- beta-barium hexafluorozirconate: mBEEF atomic volume 15.3 Å³/atom; vs measured: volume 15.02 Å³/atom (293 K, diffraction)
- Cd2AsI [I-42d], at 1 GPa: vdW-DF3-opt2 atomic volume 33.1 Å³/atom
- AlScYN3 [P3m1], -0.8% uniaxial strain along [1-100]: N12 atomic volume 11.0 Å³/atom
- K2TeBr4I2 [I4/m]: HSE06 atomic volume 39.0 Å³/atom
- RbKZn2Sb2 [P-3m1]: PET-OMat-S (machine-learned potential) atomic volume 33.6 Å³/atom
- Pd2Te2SeS [Pm]: PBEsol atomic volume 20.6 Å³/atom
- BeMgSi2As4 [I-4]: PBEsol atomic volume 21.1 Å³/atom
- Nb2Co5Ni [Cmmm]: PBEsol atomic volume 11.8 Å³/atom